Calculated properties

CdTeMoO$_{6}$ in P$\bar{4}$2$_{1}$m, No. 113, biaxial ε$_{∥}$ = -1.2%, (001) plane by HSE06@PBE → theoretical energy band gap 4.47 eV [measured: unstrained CdTeMoO6 (tetragonal, P-421m): band gap 3.59 eV]
ZrHf$_{2}$CN in R3m, No. 160, biaxial ε$_{∥}$ = -1%, (0001) plane by PBEsol → theoretical energy band gap 0.00 eV
Eu$_{3}$SrO$_{4}$ in Pm$\bar{3}$m, No. 221 by PBE → theoretical energy band gap 0.00 eV
Zn$_{2}$Mg$_{6}$CN in P4/mmm, No. 123, biaxial ε$_{∥}$ = -1.6%, (100) plane by PBE+D3 → theoretical energy band gap 0.00 eV
ordered Ge$_{1.5}$Si$_{1.5}$N$_{4}$ in R3, No. 146 by HSE06@PBE → theoretical energy band gap 4.44 eV
NaBO$_{2}$ (sodium metaborate) in P2$_{1}$/c, No. 14 by HSE06 → theoretical energy band gap 5.96 eV
NbTa$_{2}$Se$_{2}$Te$_{4}$ in Cm, No. 8, [001] axis strained uniaxially by -1.5% by PBE+D3(BJ) → theoretical energy band gap 0.00 eV
Na5LiSe6 in P-62m, at 4.5 GPa by LDA → theoretical energy band gap 0.00 eV
GaScO$_{3}$ in R3c, No. 161, lattice fixed to that of ScAlO$_{3}$ by HSE06 → theoretical energy band gap 6.65 eV
AgAuO2 in P-3m1 by PBE → theoretical energy band gap 0.00 eV
rutile titanium dioxide, under uniaxial strain of +2% in the [100] direction, other dimensions fixed by GW (G0W0 from PBEsol) (remark: doubtful: the step to a band edge, which was taken from another method's bands, may not hold here) → theoretical energy band gap 3.23 eV [measured: unstrained TiO2 (rutile, P42/mnm): band gap 3.03 eV]
NbNaO$_{2}$S in P4/mmm, No. 123 by SCAN → theoretical energy band gap 1.20 eV
cubic BTO in Pm$\bar{3}$m, No. 221, under uniaxial strain of -2.4% in the [110] direction, other dimensions fixed by PBE → theoretical energy band gap 1.73 eV [measured: unstrained BaTiO3 (Pm-3m): band gap 3.41 eV (thermal gap from high-temperature equilibrium conductivity (above 600 C), conductivity minimum vs PO2)]
cubic PbTiO3 in Pm-3m by HSE06 → theoretical energy band gap 2.76 eV
hexagonal Laves phase Al$_{2}$Hf, biaxial ε$_{∥}$ = +1%, (0001) plane by SCAN → theoretical energy band gap 0.00 eV
W$_{3}$S$_{5}$Se in Cm, No. 8, biaxial ε$_{∥}$ = +3%, (001) plane by GFN1-xTB (tight binding) → theoretical energy band gap 1.15 eV
ordered Sn$_{0.25}$Si$_{0.75}$C in P$\bar{4}$3m, No. 215 by MS2 → theoretical energy band gap 1.94 eV
GaBC in P$\bar{6}$m2, No. 187, lattice fixed to that of AlBC by MS2 → theoretical energy band gap 0.00 eV
GeSiN2O in Cm by PBE → theoretical energy band gap 3.31 eV
WZrSiN in R3m, No. 160 by r²SCAN+SOC → theoretical energy band gap 0.00 eV
CrTiSr$_{2}$O$_{6}$ in P4/mmm, No. 123 by HSE06 → theoretical energy band gap 0.00 eV
ordered CdS$_{0.5}$Se$_{0.5}$, 2D sheet by HSE06 → theoretical energy band gap 1.03 eV
YAlO$_{3}$ (yttrium orthoaluminate) in I4/mcm, No. 140 by LDA (VWN) → theoretical energy band gap 3.60 eV
Pt2Ni2GeSi3 in Pm, -2.4% biaxial strain in the (010) plane by PBE → theoretical energy band gap 0.00 eV